SnSi4C3Ge2 [R3m], at 1.5 GPa by GFN1-xTB (tight binding) → atomic volume 15.7 A^3/atom
monoclinic AuCu$_{7}$O$_{4}$ [C2/m, #12] by PBE → atomic volume 14.1 A^3/atom
NaCl-type lanthanum monoselenide by PBEsol → atomic volume 27.3 A^3/atom [observed: volume = 27.65 Å³/atom (diffraction)]
tetragonal CsPbI$_{2}$Br [P4/mmm, #123], at 1 GPa by LDA → atomic volume 42.1 A^3/atom [observed: CsPbI2Br (P21/m) at ambient pressure: volume = 48.16 Å³/atom (295 K, diffraction)]
tetragonal TlReS$_{4}$ [I4$_{1}$/amd, #141] by SCAN → atomic volume 29.8 A^3/atom
monoclinic PtSSe [C2/m, #12] by PBE+D3(BJ) → atomic volume 18.5 A^3/atom
monoclinic In$_{2}$SiGeO$_{7}$ [Cm, #8], -0.8% strain applied along the [001] axis by MACE-MPA-0 (machine-learned potential) → atomic volume 12.9 A^3/atom
orthorhombic NbAlB$_{4}$ [Pmmm, #47], (100)-plane biaxial strain: -1.2% by PBE → atomic volume 8.7 A^3/atom
orthorhombic HfZr$_{2}$NbO$_{8}$ [Pmm2, #25] by PBE → atomic volume 11.2 A^3/atom
hexagonal AgAl [P$\bar{6}$m2, #187] by LDA → atomic volume 15.8 A^3/atom [observed: AgAl (R-3m): volume = 17.18 Å³/atom (diffraction)]
monoclinic ordered In$_{0.75}$Ga$_{0.25}$Te [Pm, #6] by PBE+D3(BJ) → atomic volume 33.7 A^3/atom
trigonal MgIn$_{2}$HfO$_{6}$ [P$\bar{3}$m1, #164], +0.75% strain applied along the [11$\bar{2}$0] axis by PET-MAD-S 1.6 (machine-learned potential) → atomic volume 12.7 A^3/atom
rhombohedral ordered Cd$_{0.6}$Hg$_{0.4}$S$_{0.8}$Se$_{0.2}$ [R3m, #160] by PET-OMat-S (machine-learned potential) → atomic volume 27.2 A^3/atom
tetragonal ScGaAlN$_{3}$ [I4mm, #107] by revPBE → atomic volume 10.2 A^3/atom
orthorhombic Fe$_{2}$PtNi [Pmmm, #47] by MACE-MPA-0 (machine-learned potential) → atomic volume 12.9 A^3/atom
hcp Al [P63/mmc] by PBEsol → atomic volume 16.4 A^3/atom [observed: Al (Fm-3m): volume = 16.41 Å³/atom (diffraction)]
trigonal Cd$_{3}$SeTe$_{2}$ [P3m1, #156], at 3 GPa by PBE+D3 → atomic volume 31.1 A^3/atom
rhombohedral ordered AlAs$_{0.25}$Sb$_{0.75}$ [R3m, #160] by SevenNet-0 (machine-learned potential) → atomic volume 28.5 A^3/atom
orthorhombic Nb$_{5}$V$_{2}$C$_{3}$N$_{4}$ [Imm2, #44], (001)-plane biaxial strain: +2.4% by PET-OMAD-S (machine-learned potential) → atomic volume 10.5 A^3/atom
monoclinic Ga$_{2}$AlAs$_{2}$Sb [Cm, #8] by PBE → atomic volume 25.6 A^3/atom
tetragonal LiAg$_{2}$PS$_{4}$ [I$\bar{4}$2m, #121] by PBEsol → atomic volume 20.6 A^3/atom
monoclinic Na$_{4}$V$_{7}$NiO$_{16}$ [Pm, #6] by PBE+U → atomic volume 10.6 A^3/atom
hexagonal zirconium(IV) silicate (ZrSiO$_{4}$) [P6$_{3}$mc, #186], (0001)-plane biaxial strain: +1% by SevenNet-0 (machine-learned potential) → atomic volume 24.2 A^3/atom [observed: unstrained ZrSiO4 (I41/amd): volume = 10.91 Å³/atom (diffraction)]
rhombohedral ordered Cs$_{0.75}$Rb$_{0.25}$Cl$_{0.25}$I$_{0.75}$ [R$\bar{3}$m, #166], (10$\bar{1}$0)-plane biaxial strain: -1% by PBEsol → atomic volume 41.8 A^3/atom
cubic Ta$_{6}$RuCo$_{6}$Ga$_{16}$ [Fm$\bar{3}$m, #225] by PBE → atomic volume 14.4 A^3/atom
hcp elemental tantalum [P6$_{3}$/mmc, #194] by EAM (force field) (remark: doubtful: it relaxed to a cell whose proportions differ from the given one's by over 8%) → atomic volume 17.7 A^3/atom [observed: Ta (P-421m): volume = 18.44 Å³/atom (295 K, diffraction)]
trigonal Mg$_{3}$SnSi$_{2}$N$_{6}$ [P31m, #157] by PBE → atomic volume 12.0 A^3/atom
wurtzite boron monophosphide [P6$_{3}$mc, #186], -1.5% strain applied along the [11$\bar{2}$0] axis by MACE-MPA-0 (machine-learned potential) → atomic volume 11.7 A^3/atom [observed: unstrained BP (F-43m): volume = 11.77 Å³/atom (diffraction)]
orthorhombic Hf$_{2}$TiVN$_{4}$ [Cmmm, #65], (001)-plane biaxial strain: -1% by MACE-MPA-0 (machine-learned potential) → atomic volume 10.5 A^3/atom
Li2NbBiO6 [R3] by LDA → atomic volume 11.3 A^3/atom
tetragonal strontium magnesium tungstate (Sr$_{2}$MgWO$_{6}$) [P4/mbm, #127] by r2SCAN → atomic volume 12.7 A^3/atom
rhombohedral ordered GaP$_{0.25}$As$_{0.75}$ [R3m, #160] by PET-OMAD-S (machine-learned potential) → atomic volume 22.0 A^3/atom